With r2SCAN meta-GGA, we obtain for AuAg8 (space group I4/mmm) (+1.5% biaxial strain in the (001) plane) a calculated bandgap of 0.00 eV.
Calculations on TiNiGe (space group P-62m) (at 10 GPa) with DFT (PBEsol) yield an average DOS within approximately ±0.2 eV of the Fermi level of 0.637 states/eV per atom.
With HSE06 hybrid DFT, we obtain for Ru2Si (space group Fm-3m) a calculated bandgap of 0.00 eV.
With r2SCAN meta-GGA, we obtain for Cd2V3O8 (space group C2/m) an average distance from the V site to its 6 nearest neighbors of 1.950 Å.
Calculations on MgZrS2 (space group P63/mmc) with MACE-MPA-0+D3(BJ) (machine-learned potential) yield a lowest zone-centre optic mode frequency (negative when imaginary) of 75.49 1/cm.
With OFR2, we obtain for ZrMn2Pd9 (space group P4/mmm) a total magnetic moment per atom of 0.72 μB per atom.
With DFT-LDA, we obtain for hcp Rh (space group P63/mmc) an average DOS within approximately ±0.2 eV of the Fermi level of 1.581 states/eV per atom.
With EAM (force field), we obtain for AgPt7 (space group R-3m) a polycrystalline shear modulus in the Voigt-Reuss-Hill approximation of 57.52 GPa, a VRH Young's modulus of 159.4 GPa, a C11 of 346.5 GPa, a C12 of 210.9 GPa, a C13 of 179.7 GPa and a C33 of 284.2 GPa.
Calculations on BaSrGa2Cl10 (space group Imm2) with r2SCAN meta-GGA yield a crystal density of 3.268 g/cm^3, an average distance from each atom to its closest neighbor of 2.497 Å, a cell length a of 6.607 Å, a b-axis length of 18.06 Å, a lattice parameter c of 6.122 Å and a mean first-shell distance ⟨R⟩ for the Cl site of 2.642 Å.
With SevenNet-l3i5 (machine-learned potential), we obtain for BaSrHgP2 (space group Cmc21) a lowest zone-centre optic mode frequency (negative when imaginary) of 43.93 1/cm.
With PET-MAD-S 1.6 (machine-learned potential), we obtain for PbSnGePAs (space group P1) an incompressibility of 45 GPa.
With SevenNet-l3i5+D3(BJ) (machine-learned potential), we obtain for 3R-copper indium oxide (-1.5% uniaxial strain along [1-100]) (remark: without LO-TO splitting) a highest-frequency Γ mode without LO–TO splitting of 638 1/cm. In experiments on unstrained CuInO2 (3-layer polytype, R-3m), the highest zone-centre phonon is 678 cm⁻¹ (powder, Raman).
Calculations on CuHgInTe3 (space group Cm) with DFT-LDA yield a formation energy of -0.20 eV per atom.
With rev-vdW-DF2, we obtain for ordered Sn2.5Si0.5C2 (space group R3m) a mean atomic volume of 17.3 Å³ per atom.
With PET-OMat-S (machine-learned potential), we obtain for Co2Pd2Ni3 (space group Imm2) a lowest zone-centre optic mode frequency (negative when imaginary) of 73.51 1/cm.
With HSE06@PBE, we obtain for a sheet of BiOF (bismuthyl fluoride) an E_vac − E_CBM of 2.76 eV.
Calculations on MgSn5O6 (space group P4mm) (+1% biaxial strain in the (001) plane) with r2SCAN+D3(BJ) yield a mh* (harmonic average over directions) of 1.441 m0, a strain energy of 1.843 meV/atom and a mean in-plane normal stress in the tension-positive convention of 1.858 GPa.
With HSE06 hybrid DFT, we obtain for Ca2MgCu4Ga3 (space group P-4m2) (remark: doubtful: it includes the strain energy of another functional's geometry) a formation energy of -0.26 eV per atom.
Calculations on Pb2BiTaO6 (space group C2/m) with HSE06@PBE yield a calculated bandgap of 2.66 eV.
With HSEsol, we obtain for Pb5S2SeTe2 (space group I4mm) (+2.4% biaxial strain in the (110) plane, other dimensions held) a calculated bandgap of 0.98 eV.
With DFT-LDA, we obtain for C5H7Cl2N5 (space group Pnma) (remark: doubtful: it includes the strain energy of another functional's geometry) a formation energy of -0.43 eV per atom.
With HSE06 hybrid DFT, we obtain for Cs2H2Te (space group C2/c) (+1% biaxial strain in the (010) plane) a cell length a of 11.22 Å, a b-axis length of 6.194 Å, a lattice parameter c of 11.09 Å, a crystal density of 3.642 g/cm^3, an average distance from each atom to its closest neighbor of 2.542 Å and a d_min(Cs–first shell) of 3.676 Å.
With r2SCAN meta-GGA, we obtain for Co2Pd3Ni4 (space group C2/m) an average DOS within approximately ±0.2 eV of the Fermi level of 0.881 states/eV per atom, a DOS spin polarization near EF of -73.83 % and a highest spin moment of any atom of 2.062 Bohr magnetons.
Calculations on DyAgCu4 (space group F-43m) (+2% biaxial strain in the (111) plane) with DFT (PBEsol) (remark: doubtful: the run may have ended in a false, metastable or unconverged electronic or spin state) yield a total magnetic moment per atom of 0.80 μB per atom. Experimentally, unstrained DyAgCu4 (AuBe5 type, F-43m) has a saturation moment per atom of 1.47 μB (polycrystal, 4.2 K, extrapolated to infinite field, Faraday magnetization).
Calculations on CuPtF6 (space group P-1) with r2SCAN meta-GGA yield a formation energy of -1.66 eV per atom.
Calculations on La2NiO4 (space group I4/mmm) (+3.6% shear strain between [100] and [001]) with r2SCAN meta-GGA (remark: not the ground state) yield an average DOS within approximately ±0.2 eV of the Fermi level of 0.035 states/eV per atom, a DOS spin polarization near EF of 37.94 %, a highest spin moment of any atom of 1.658 Bohr magnetons, a strain energy of 3.962 meV/atom and a σ_shear of 2.626 GPa. When unstrained La2NiO4 (phase not stated) is measured, the ordered moment is 1.68 μB (for Ni, neutron diffraction).
With r2SCANh, we obtain for Ag2SiO3 (silver metasilicate) (space group P212121) (+1.6% uniaxial strain along [010], other dimensions held) a calculated smallest direct gap of 1.803 eV.
Calculations on ScAgLiAl (space group F-43m) with BEEF-vdW yield a calculated bandgap of 0.00 eV.
Calculations on CIn4Cl6O (space group R3m) with r2SCAN+rVV10 yield a crystal density of 3.281 g/cm^3, an average distance from each atom to its closest neighbor of 2.178 Å, a cell length a of 13.13 Å, a lattice parameter c of 7.118 Å and a mean first-shell distance ⟨R⟩ for the In site of 2.498 Å.
Calculations on cubic CaSiO3 perovskite (space group Pm-3m) with DD-RSH-CAM yield a calculated smallest direct gap of 8.439 eV.
Calculations on Ba3SrNb2O9 (space group P-3m1) (+2.4% uniaxial strain along [11-20]) with B3PW91 yield a calculated bandgap of 4.65 eV.
With WC, we obtain for ordered Ba0.25Ca0.75O (space group Pm-3m) (on the lattice of SrCa3O4) a calculated smallest direct gap of 1.694 eV.